formula, symmetry, system, method, result, measured
manganese(II) sulfide, "R-3m, rhombohedral", "Se_S center, 1 out of 14", PBEsol, lattice constant a 3.587 Å; lattice constant c 8.684 Å; mean distance from the doped site to its 6 nearest neighbours 2.625 Å; change in volume per atom 1.000 %, -
Cd3S4TeZn2, "Cm, monoclinic", "Mn_Zn center (next to 1 S and 3 Te), 1 out of 6", LDA, lattice constant a 6.975 Å; lattice constant b 4.026 Å; lattice constant c 16.73 Å; mean distance from the doped site to its 4 nearest neighbours 2.498 Å; change in volume per atom 0.295 %, -
In5Ga3N8, P-4, "Ge substituting for Ga (site 2 of 2), 1 in 6", PBE, lattice constant a 4.871 Å; lattice constant c 9.637 Å; mean distance from the doped site to its 4 nearest neighbours 1.923 Å; change in volume per atom 0.415 %, -
Fe3Re, "P63/mmc, hexagonal", "Cd_Re center, 16.7% Cd-doped", PBEsol, lattice constant a 5.059 Å; lattice constant c 4.032 Å; mean distance from the doped site to its 12 nearest neighbours 2.578 Å; change in volume per atom 1.995 %, -
STeW, "P63mc, hexagonal", -, PBE+D3(BJ), lattice constant a 3.319 Å; lattice constant c 12.84 Å; density 9.316 g/cm³; mean distance to the nearest neighbour 2.523 Å; mean spacing of the layers 6.418 Å, -
PbSn3Te4, "Pm-3m, cubic", "P_Te center (next to 6 Sn), 1 out of 16", PBE, lattice constant a 6.401 Å; mean distance from the doped site to its 6 nearest neighbours 2.939 Å; change in volume per atom -2.591 %, -
Ga8SSe4Te3, "P3m1, trigonal", "Al_Ga center (site 3 of 8), 1 out of 24", PBE+D3(BJ), lattice constant a 3.879 Å; lattice constant c 32.10 Å; mean distance from the doped site to its 4 nearest neighbours 2.397 Å; change in volume per atom -0.058 %, -
CsCl-type RuTi, -, -, PBE, lattice constant a 3.081 Å; density 8.460 g/cm³; mean distance to the nearest neighbour 2.668 Å; shortest distance between two atoms 2.668 Å, a = 3.06 Å
C5Ge3Si5Sn3, "Pm, monoclinic", "B_C center (site 5 of 5), 10% B-doped", r2SCAN, lattice constant a 6.274 Å; lattice constant b 3.447 Å; lattice constant c 12.04 Å; mean distance from the doped site to its nearest neighbour 1.916 Å; change in volume per atom 0.587 %, -
CdI2-type magnesium chloride, -, -, PBE+D3(BJ), lattice constant a 3.614 Å; lattice constant c 5.833 Å, "a = 3.641, c = 5.927 Å (diffraction)"
AgGeSc, "P-62m, hexagonal", -, r2SCAN, lattice constant a 6.881 Å; lattice constant c 4.033 Å; density 6.791 g/cm³; mean distance to the nearest neighbour 2.703 Å; shortest distance between two atoms 2.611 Å, a = 6.865 Å (Guinier powder X-ray diffraction)
I2N2TiZr, "Pmm2, orthorhombic", -, PBE+D3(BJ), lattice constant a 3.625 Å; lattice constant b 4.009 Å; lattice constant c 9.128 Å, -
Al2InSb3, "I-4m2, tetragonal", -, r2SCAN, lattice constant a 4.463 Å; lattice constant c 18.86 Å, -
In2AlN3, P-3m1, -, PBEsol, lattice constant a 3.140 Å; lattice constant c 15.56 Å, -
yttrium niobate, "P21/c, monoclinic", -, PBE, lattice constant a 5.877 Å; lattice constant b 5.000 Å; lattice constant c 5.826 Å; density 5.099 g/cm³; mean distance to the nearest neighbour 2.020 Å; β of the conventional cell 110.8 °, YNbO4 (C2/c): density = 5.52 g/cm³
ordered In0.6Ga0.4Sb, "Cm, monoclinic", "Si_Ga center (site 1 of 2), 1 out of 6", r2SCAN, lattice constant a 14.94 Å; lattice constant b 4.537 Å; lattice constant c 11.08 Å; mean distance from the doped site to its 4 nearest neighbours 2.652 Å; change in volume per atom 0.563 %, -